Calculations on hexagonal CoCrSi in P63/mmc with LDA (remark: doubtful) yield a cell volume per atom of 10.6 A^3/atom.

With r²SCAN, we obtain for Sn3SSeTe in Imm2 a cell volume per atom of 28.7 A^3/atom.

With LDA, we obtain for trigonal AlScZr in P3m1 ((2,2) superlattice) a cell volume per atom of 19.6 A^3/atom.

Calculations on trigonal HfSe4V in P-3m1 ((2,2) superlattice) with rev-vdW-DF2 yield a cell volume per atom of 22.3 A^3/atom.

With r²SCAN, we obtain for tetragonal MgO2Zn in P4/mmm ((3,3) superlattice) a cell volume per atom of 9.5 A^3/atom.

Calculations on triclinic Cd3Hg3S4Se2 in P1 ((2,2) superlattice) with r²SCAN yield a cell volume per atom of 26.9 A^3/atom.

Calculations on LaCuAuGaGe in Imm2 (1 + 1 superlattice) with HSE06 yield a cell volume per atom of 19.7 A^3/atom.

Calculations on hexagonal MnSe (manganese monoselenide) in P63/mmc with MACE-MPA-0 (machine-learned potential) (remark: not the ground state) yield a cell volume per atom of 20.1 A^3/atom. In experiments on MnSe (P63mc), the volume is 24.70 Å³/atom (diffraction).